First-principles data

| crystal | space group | system | functional | remark | result | expt. |
|---|---|---|---|---|---|---|
| Cu2Al2S3Te | C2, no. 5 | - | MVS | - | mean electron mass 0.32 m_e | - |
| MnFeSi8 | Cmmm, no. 65 | - | HSE06 hybrid DFT | - | calculated band gap 0.00 eV | - |
| MgCu2SiS4 | I-42m, no. 121 | - | AK13 | - | calculated band gap 2.85 eV | MgCu2SiS4 (Pmn21): optical gap 3.2 eV (at an unstated temperature, by diffuse reflectance) |
| InB4P3As2 | I-4m2 | - | PET-MAD-S 1.6 (machine-learned potential) | - | lowest optical phonon at the zone centre (negative if imaginary) 30.68 cm⁻¹ | - |
| Zr3ZnAl2 | P4/mmm | - | HSE06 hybrid DFT | - | energy of formation -0.41 eV/atom | - |
| NaIn2Br3 | Immm, no. 71 | - | DFT (PBEsol) | - | mean electron mass 0.39 m_e | - |
| Sr2SF2 | I4/mmm, no. 139 | - | SevenNet-l3i5+D3(BJ) (machine-learned potential) | - | bulk modulus 58 GPa | - |
| RbScO2 | P6_3/mmc, no. 194 | [1-100] axis strained uniaxially by +2% | CAM-B3LYP | - | calculated band gap 8.20 eV | - |
| Hf2RuN | Immm, no. 71 | - | DFT (PBEsol) | - | energy of formation -0.68 eV/atom | - |
| MgLaPd2Al | I-4m2, no. 119 | - | MACE-MPA-0 (machine-learned potential) | without LO-TO splitting | top optical phonon 273 cm-1 | - |
| H2AlCl5 | P1, no. 1 | - | rVV10 | - | energy of formation -1.13 eV/atom | - |
| TiAu4 | I4/m | -0.75% uniaxial strain along [100] | WC | - | density of states within about 0.2 eV of the Fermi level 0.709 states/eV per atom | - |